TaP4 in P4/mmm / MACE-MPA-0 (machine-learned potential) / Debye temperature from elastic wave velocities 435.8 K
NbFeBa2O6 in P4/mmm / DFT-PBEsol / a 3.994 angstrom / lattice constant c 8.261 angstrom / calculated density 6.546 g/cc / mean NN distance 2.138 angstrom
ordered TiTa0.5Nb0.5O4 in Pm / PET-OMat-S (machine-learned potential) / volume 11.5 Å3/atom
ordered Ru2Ge0.5Si0.5 in P-6m2 / DFT (LDA) / N(E) within ~0.2 eV of EF 1.468 states/eV per atom / max. atomic spin moment ms 0.000 Bohr magnetons
ordered YGa1.5Al0.5N3 in Cm / WC (remark: doubtful: it includes the strain energy of another functional's geometry) / E_f -1.14 eV atom⁻¹
RuMo4 in I4/mmm / DFT-PBE / volume 15.7 Å3/atom
B2 RuTa / WC (remark: doubtful) / mean Fermi velocity ⟨vF⟩ 3.155 10⁵ m/s
VSeTe, freestanding sheet, lattice fixed to that of MoSeTe / DFT-PBE / max. atomic spin moment ms 0.982 Bohr magnetons
GeScSbTe4 in R3m / rev-vdW-DF2 (remark: doubtful: the gap is so narrow that the bands may be inverted) / effective mass of electrons 0.11 mₑ
ordered W0.5Mo0.5 in Cmmm / DFT-PBE / N(E) within ~0.2 eV of EF 0.542 states/eV per atom
rutile (TiO2) / DFT (LDA) / incompressibility 246 GPa [expt.: bulk modulus = 213 GPa (Hill average of measured elastic constants)]
BAs in P-6m2 / rev-vdW-DF2 / calculated density 3.878 g/cc / mean NN distance 1.956 angstrom / a 3.388 angstrom / average As-site bond length (3 nearest neighbors) 1.956 angstrom [expt.: BAs (F-43m): density = 5.22 g/cm³]
TaNbN2 in P-6, -4.5% uniaxial strain along [0001] / DFT-PBE / N(E) within ~0.4 eV of EF 0.117 states/eV per atom / strain energy Es 46.89 meV/atom / tension-positive uniaxial stress -29.75 GPa
Ge2Sb2S2Te3 in Cm / DFT-r2SCAN / shortest Sb nearest-neighbour distance 2.606 angstrom / longest Sb bond length in the first coordination shell 3.376 angstrom
PdNiIn3 in P3m1 / MACE-MPA-0 (machine-learned potential) / volume 19.5 Å3/atom
ordered AlP0.5As0.5 in Pmn21 / r2SCAN+D3(BJ)-ATM / volume 21.5 Å3/atom